MoCo2, (001) slab, ~8 Å slab cut parallel to the {0001} planes of the hexagonal parent structure by PBEsol => magnetic moment 0.3 μB per atom
AlB2-type USi2, (11-20)-oriented surface, 6.0 Å thick film by r2SCAN => magnetic moment 0.8 μB per atom
MnFe2Ni in R-3m, rhombohedral, (11-20)-oriented surface, 3.6 Å thick film by HSE06 => magnetic moment 2.7 μB per atom
Sc2Fe3Cu in P63/mmc, (10-10) surface, 8.3 Å film by r²SCAN+rVV10 => magnetic moment 1.1 μB per atom
V4CrMn3 in P4/mmm, tetragonal, (110)-oriented surface, 6.0 Å thick film by r2SCAN (remark: doubtful) => magnetic moment 0.4 μB per atom
Fe4Co3Pd in I4/mmm, tetragonal, (100)-oriented surface, 7.7 Å thick film by PBEsol (remark: doubtful: the cells may differ in a second way, such as a distortion that only some of them made, so their differences needn't come from the stated change) => magnetic moment 2.0 μB per atom
KSr2RuO5 in Immm, orthorhombic by HSE06 (remark: not the ground state) => magnetic moment 0.3 μB per atom
L10 CoNi in P4/mmm by PBEsol+SOC => magnetic moment 1.1 μB per atom [observed: CoNi (Fm-3m): saturation moment per atom = 1.2 μB (extrapolated to 0 K and infinite field, magnetic induction)]
ordered Ta0.5Nb0.5Fe3 in P4/mmm, tetragonal by OFR2 => magnetic moment 0.8 μB per atom
Co3Zn in P4/mmm, (110) surface, 3.6 Å film by PBEsol => magnetic moment 1.2 μB per atom
Cu5Co2PtNi6 in Cm by PBEsol => magnetic moment 0.5 μB per atom
PdNi4 in C2/m, monoclinic, (100)-oriented surface, 10.8 Å thick film by PBEsol+SOC => magnetic moment 0.6 μB per atom
Ta2Mo3Fe in R-3m, rhombohedral by MS1 => magnetic moment 0.5 μB per atom
TiNbO4 in Pmma, orthorhombic by N12 => magnetic moment 0.1 μB per atom
MnFe3 in P63/mmc, hexagonal, (0001)-oriented surface, 5.8 Å thick film by TM => magnetic moment 3.1 μB per atom
MoMnAs in F-43m, (110) surface, 9.9 Å film by PBEsol => magnetic moment 0.2 μB per atom
Mn2Ga5 in P4/mbm, tetragonal by r2SCAN => magnetic moment 0.7 μB per atom [observed: saturation moment per atom = 0.3871 μB (magnetisation measurement)]
GdCr2Si2 in I4/mmm, tetragonal by rev-vdW-DF2+U => magnetic moment 1.6 μB per atom
FePt3Ni2 in P-1, triclinic by PBEsol => magnetic moment 0.9 μB per atom
CoO in P63mc, hexagonal, (10-10)-oriented surface, 7.0 Å thick film by PBEsol+SOC (remark: not the ground state) => magnetic moment 1.2 μB per atom
FePd2Au in P4/mmm, tetragonal by BLYP => magnetic moment 0.9 μB per atom
La3GeN, (100) film, about 10 Å thick (on the ordered crystal's own axes), with Gd for the outermost La by HSE12s => magnetic moment 1.1 μB per atom
K2Pd2CoS4 in Fmmm, orthorhombic, (110)-oriented surface, 10.5 Å thick film by LDA => magnetic moment 0.2 μB per atom
MnCo5Ga2 in I4/mmm, tetragonal, (100)-oriented surface, 6.0 Å thick film by r2SCAN => magnetic moment 1.4 μB per atom
Y2Co3Rh in R-3m by LDA (remark: not the ground state) => magnetic moment 0.0 μB per atom
Li14Cu2O9 in P-3 by N12 => magnetic moment 0.1 μB per atom
Ba2V2Ni2AsP3 in C2 by SOGGA => magnetic moment 0.2 μB per atom
FeNiZn2 in P4/mmm, (110) surface, 7.4 Å film by HSE12s => magnetic moment 0.9 μB per atom
Ca2NiWO6 in P21/c, (010) surface, 11.0 Å film by HSE06 => magnetic moment 0.2 μB per atom
YMn2Ga4 in I4/mmm, tetragonal by PBEsol => magnetic moment 0.6 μB per atom
Y3Fe2B2N3 in I4/mmm, tetragonal, (100)-oriented surface, 3.4 Å thick film by PBEsol => magnetic moment 0.4 μB per atom
ScMnGe in P-62m, hexagonal, (10-10)-oriented surface, 16.9 Å thick film by HSE06 => magnetic moment 1.2 μB per atom